First-principles data

When TaSiGe₂ (space group P4̄m2, No. 115) is calculated with DFT (PBEsol), the density of states within about 0.2 eV of the Fermi energy is 0.769 states/eV per atom and the mean Fermi speed is 3.459 10⁵ m/s. When ordered Ga₀.₂Al₀.₈P₀.₂As₀.₈ (space group R3m, No. 160) is calculated with DFT (PBE), the lowest ω_opt(Γ) (< 0 if imaginary) is 49.58 cm^-1. When ordered Mg₀.₂₅Cd₀.₂₅Zn₀.₅S (space group Pm, No. 6) (+3% biaxial (001) strain at constant perpendicular cell length) is calculated with HSE06@PBE, the calculated energy band gap is 2.68 eV. We ran DFT (r2SCAN) on ZrNbN₂ (zirconium niobium nitride) (space group P6̄m2, No. 187) (biaxially strained by -1% in the (0001) plane) and found that its density of states within about 0.2 eV of the Fermi energy is 0.354 states/eV per atom, its mean Fermi speed is 4.301 10⁵ m/s, its strain-induced change in total energy is 4.781 meV/atom and its mean in-plane stress σ∥ (positive = tensile) is -6.666 GPa. We ran DFT-LDA on an atomically thin sheet of ordered WS₁.₅Se₀.₅ (remark: doubtful) and found that its me* is 0.40 m_e. We ran mBJ on LMP (LiMnPO₄) (space group I4̄, No. 82) and found that its calculated energy band gap is 4.59 eV. We ran DFT-LDA on an atomically thin sheet of vanadium disulfide (VS₂) (+2.4% in-plane biaxial strain) and found that its density of states within about 0.2 eV of the Fermi energy is 0.766 states/eV per atom, its spin polarisation in the vicinity of the Fermi level is 0.77 %, its maximum spin magnetic moment on a single atom is 0.131 Bohr magnetons and its mean in-plane stress (σxx + σyy)/2 (negative in compression) is 2.593 N/m. We ran DFT (PBEsol) on cubic magnesium stannide and found that its formation enthalpy is -0.22 eV atom⁻¹. When Mg2Sn (Fm-3m) is measured, the formation enthalpy is -76.57 kJ/mol. When Pt₂CoNiSi₄ (platinum cobalt nickel silicide) (space group Pm, No. 6) is calculated with AM05, the density of states within about 0.2 eV of the Fermi energy is 0.286 states/eV per atom. We ran PET-OMat-S (machine-learned potential) on CrTaN₂ (chromium tantalum nitride) (space group R3̄m, No. 166) and found that its Hill-averaged shear modulus GH is 109.9 GPa, its Young's modulus (Voigt–Reuss–Hill average) is 291.7 GPa, its C11 is 486.9 GPa, its C12 is 216.4 GPa, its C13 is 225.5 GPa and its C33 is 300.1 GPa. When Sc3InN4 (space group C2/m) is calculated with DFT (PBE), the calculated minimum direct energy gap is 1.449 eV. We ran PBE+D3(BJ) on ordered MoS₀.₂₅Se₁.₇₅ (space group P3m1, No. 156) (-1.5% biaxial (0001) strain at constant perpendicular cell length) and found that its orientationally averaged effective hole mass (harmonic average) is 1.235 m_e, its strain-induced change in total energy is 6.906 meV/atom and its mean in-plane stress σ∥ (positive = tensile) is -3.731 GPa. We ran PET-OMAD-S (machine-learned potential) on Mg₅Ge₃H (space group I4/mcm, No. 140) (remark: without LO-TO splitting) and found that its maximum zone-center phonon frequency (no LO-TO splitting) is 855 cm^-1. We ran rev-vdW-DF2 on Sn4Ta4C5Ge3 (space group P3m1) and found that its density is 8.321 g/cm^3, its mean distance to the closest neighbouring atom is 2.304 angstrom, its lattice parameter a is 3.428 angstrom and its mean first-shell distance at the Ta site is 2.086 angstrom. When an atomically thin sheet of VSeTe (uniaxial strain of +3% parallel to the shortest primitive vector) is calculated with DFT (PBEsol), the magnetic moment is 0.33 Bohr magnetons per atom. We ran DFT (PBEsol) on cuprous aluminum chloride (CuAlCl₄) (space group P4̄2c, No. 112) (-0.5% strain applied along the [001] axis) and found that its volume per atom is 24.0 Å3/atom. Experiment gives unstrained CuAlCl4 (Pna21) a volume of 25.06 Å³/atom (293 K, diffraction). When ScBiSe₂Te (space group R3m, No. 160) is calculated with PBE+D3(BJ), the formation enthalpy is -0.96 eV atom⁻¹. When ordered PtGe₀.₅Si₀.₅ (space group Pmc2₁, No. 26) (+0.75% strain applied along the [010] axis) is calculated with DFT-LDA, the first-shell Si bond distance (max.) is 2.935 angstrom and the strain averaged over the two transverse directions is -0.256 %. We ran EAM (force field) on FeCo3 (space group Pmm2) (-2% biaxial strain in the (010) plane) and found that its volume per atom is 10.9 Å3/atom. When VTi₂ZrN₄ (vanadium titanium zirconium nitride) (space group P2/m, No. 10) (biaxially strained by +2% in the (010) plane) is calculated with DFT (PBE), the density of states within about 0.2 eV of the Fermi energy is 0.402 states/eV per atom, the spin polarisation in the vicinity of the Fermi level is -6.95 % and the maximum spin magnetic moment on a single atom is 1.439 Bohr magnetons. We ran DFT (PBEsol) on InGaAl4Sb6 (space group P3m1) (+1.6% biaxial strain in the (0001) plane, other dimensions held) (remark: doubtful: the gap is so narrow that the bands may be crossed or inverted) and found that its calculated energy band gap is 0.02 eV. When wurtzite aluminum antimonide (space group P6₃mc, No. 186) is calculated with DFT (PBE), the lowest ω_opt(Γ) (< 0 if imaginary) is 47.38 cm^-1. When Pb₃ZrTi₂O₉ (lead zirconium titanium oxide) (space group Pmm2, No. 25) (biaxially strained by +2% in the (010) plane) is calculated with DFT-LDA (remark: doubtful), the me* is 1.04 m_e. We ran DFT (PBE) on intermetallic Y₂PdNi₂ (space group P4/mbm, No. 127) and found that its formation enthalpy is -0.56 eV atom⁻¹.